Calculated properties

WSnS4 [P-6m2]
functional: rev-vdW-DF2
formation energy: -0.48 eV per atom

NbLaO4 [P-4m2]
functional: DFT-PBE
formation energy: -2.83 eV per atom

PdCo2Fe3 [P4/mmm]
functional: DFT-PBEsol
remark: doubtful: it includes the strain energy of another functional's geometry
formation energy: 0.02 eV per atom

NbMo [P4/mmm]
functional: DFT-PBE
formation energy: 0.19 eV per atom

ReMoS2Se2 [P-6m2]
functional: PBE+D3(BJ)
formation energy: -0.55 eV per atom

Al2Ti5C3 MAX phase
functional: rSCAN
remark: doubtful: it includes the strain energy of another functional's geometry
formation energy: -0.88 eV per atom

tetragonal GeO2
functional: DFT (LDA)
remark: doubtful
formation energy: -2.10 eV per atom
lab value: formation enthalpy -580.1 kJ/mol (298.15 K)

Mg2VAlO5 [Cc]
functional: PBE+U
formation energy: -2.95 eV per atom

CdZnSeTe [I-4m2]
functional: DFT-PBE
formation energy: -0.53 eV per atom

Ga2InNAs2 [P3m1]
functional: DFT (LDA)
formation energy: -0.05 eV per atom

SiWN2 [P3m1]
functional: PET-OMat-S (machine-learned potential)
formation energy: -0.60 eV per atom

Zr2CN [Imma]
functional: DFT (LDA)
remark: doubtful: it includes the strain energy of another functional's geometry
formation energy: -1.60 eV per atom